## InGa2Zn (No. 47)
r²SCAN+SOC results
remark: doubtful: it includes the strain energy of another functional's geometry
ΔE_f: 0.09 eV atom⁻¹

## hexagonal diamond Si (No. 194), shear strain of +1.5% between the [1-100] and [0001] directions
SCC-DFTB (tight binding) results
total energy per atom referenced to zero strain: 0.763 meV atom⁻¹
τ: 0.801 GPa

## RbAgSiF6 (P312)
DFT (r2SCAN) results
effective mass of electrons: 0.69 m_e

## Tl4SbBi3 (No. 215), in the In4SbBi3 lattice
hybrid DFT (HSE06) results
calculated VBM–CBM gap: 0.00 eV

## CaO, biaxial ε_∥ = -1.6%, (111) plane
N12 results
remark: without LO-TO splitting
ω_max(Γ): 286 cm-1
experiment: unstrained CaO (Fm-3m): highest zone-centre phonon = 295 cm⁻¹ (infrared dielectric response)

## Pb5Si3 (P-43m)
DFT (r2SCAN) results
calculated VBM–CBM gap: 0.00 eV

## Ti2RhCuAl2 (No. 187)
HSEsol+SOC results
calculated VBM–CBM gap: 0.00 eV

## Cu3AuAg8 (No. 12)
LDA (VWN) results
average DOS within approximately ±0.4 eV of the Fermi level: 0.265 states/eV per atom

## chalcopyrite CdSiAs2
hybrid DFT (HSE06) results
calculated E_g (direct): 1.427 eV
experiment: band gap = 1.6 eV (chalcopyrite, 298 K)

## YCu2GeSi (No. 107)
AM05 results
single-crystal elastic constant C33: 208.8 GPa
single-crystal elastic constant C44: 83.84 GPa
Poisson's ratio (Voigt–Reuss–Hill average): 0.259
polycrystalline longitudinal sound velocity: 5.741 km/s
polycrystalline shear wave velocity: 3.273 km/s
Debye temperature derived from elastic moduli: 432.0 K

## HfNb2Mo3 (No. 38)
DFT (PBEsol) results
lowest zone-center optical phonon frequency (negative if imaginary): 123.9 cm-1
electron-phonon interaction constant lambda: 0.535
electron MFP at room temperature: 6.349 nm

## IrCu2 (No. 12)
DFT (PBEsol) results
average DOS within approximately ±0.2 eV of the Fermi level: 1.185 states/eV per atom

## BaMg2O3 (Immm)
DFT-LDA results
calculated VBM–CBM gap: 3.13 eV

## MgLaScCd (No. 216), uniaxial [100] strain of -1%
SevenNet-0 (machine-learned potential) results
remark: without LO-TO splitting
ω_max(Γ): 156 cm-1

## CaIn2O4 (No. 11)
DFT (r2SCAN) results
average distance between Ca and its 5 nearest neighbours: 2.429 Å

## Y2InAl (Amm2)
MS1 results
average DOS within approximately ±0.2 eV of the Fermi level: 0.828 states/eV per atom

## Ga2Al2As3Sb (No. 35)
GFN1-xTB (tight binding) results
average volume per atom: 23.9 Å^3/atom

## BaSrPdZn (No. 160), in the BaSrPdAl lattice
DFT (PBEsol) results
calculated VBM–CBM gap: 0.00 eV

## Na2PdH6 (No. 225), uniaxial [001] strain of +1%
hybrid DFT (HSE06) results
calculated VBM–CBM gap: 3.80 eV

## Ru2CuPtO8 (No. 71), biaxial ε_∥ = -0.5%, (100) plane
DFT-LDA results
average DOS within approximately ±0.4 eV of the Fermi level: 0.637 states/eV per atom

## BaSiO3 (R-3m), -1.2% biaxial strain in the (11-20) plane
hybrid DFT (HSE06) results
calculated E_g (direct): 5.759 eV

## Hf3NbC2N2 (P-6m2)
r²SCAN+rVV10 results
average volume per atom: 11.7 Å^3/atom

## MgTlBi (No. 216)
mBJ results
remark: doubtful
reciprocal of the direction-averaged inverse hole effective mass: 0.150 m_e

## AgAs3 (No. 166)
OFR2 results
ΔE_f: 0.16 eV atom⁻¹

## Hf3Mo (No. 71)
DFT (PBEsol) results
average DOS within approximately ±0.2 eV of the Fermi level: 0.955 states/eV per atom
average Fermi velocity: 3.704 10⁵ m/s
Voigt–Reuss–Hill shear modulus: 59.25 GPa
Young's modulus (Voigt–Reuss–Hill average): 154.2 GPa
Poisson's ratio (Voigt–Reuss–Hill average): 0.301
polycrystalline longitudinal sound velocity: 3.961 km/s

## Zn2RhCu (P4mm)
hybrid DFT (HSE06) results
calculated VBM–CBM gap: 0.00 eV

## chalcopyrite CuBSe2 (No. 122), +3% [110] uniaxial strain, lateral dimensions fixed
hybrid DFT (HSE06) results
calculated E_g (direct): 2.403 eV

## orthorhombic ZnGeN2 (Pna21), -1% uniaxial strain along [100]
DFT (r2SCAN) results
remark: without LO-TO splitting
ω_max(Γ): 788 cm-1
experiment: unstrained ZnGeN2 (Pna21): highest zone-centre phonon = 785.9 cm⁻¹ (single crystal, polarized micro-Raman)

## Si4C3Ge (No. 25), (001) in-plane biaxial strain of +2%, no out-of-plane cell relaxation
DFT (r2SCAN) results
average nearest-neighbor distance: 1.985 Å
minimum distance from Ge to its nearest neighbors: 2.328 Å

## NaBC (No. 194), biaxial ε_∥ = +1.5%, (0001) plane
DFT-LDA results
average volume per atom: 9.4 Å^3/atom

## PtNO2F6 (No. 65)
rVV10 results
average DOS within approximately ±0.2 eV of the Fermi level: 0.677 states/eV per atom
near-E_F spin polarization: -78.63 %
largest single-site spin moment (m_max): 0.406 μB

## Fe5Si (No. 12)
hybrid DFT (HSE06) results
net spin moment: 2.35 μB per atom